Calculated properties

With PBEsol, we obtain for KCoMnAs2 (space group I-4m2) a volume of 19 Å³/atom.

With MACE-MPA-0 (machine-learned potential), we obtain for CsPbI3 (space group Amm2) a volume of 51 Å³/atom. When CsPbI3 (Pnma) is measured, the volume is 47.46 Å³/atom (295 K, diffraction).

Calculations on lead tin selenide (Pb4SnSe5) (space group I4/mmm) (+1.6% biaxial strain parallel to (001)) with PBEsol yield a volume of 29 Å³/atom.

With r2SCAN, we obtain for ScTaO4 (scandium tantalate) (space group Cmc2_1) (pressure: 5 GPa) a volume of 12 Å³/atom.

With MACE-MPA-0 (machine-learned potential), we obtain for Pb2FeTaO6 (lead iron tantalate) (space group Pmm2) (pressure: 1.5 GPa) a volume of 13 Å³/atom.

Calculations on GeC7 (space group P-43m) with GFN1-xTB (tight binding) yield a volume of 7 Å³/atom.

With rev-vdW-DF2, we obtain for B2NP (space group C2/m) a volume of 12 Å³/atom.

With PBE, we obtain for lead tin titanium oxide (Pb2SnTiO6) (space group P4mm) a volume of 14 Å³/atom.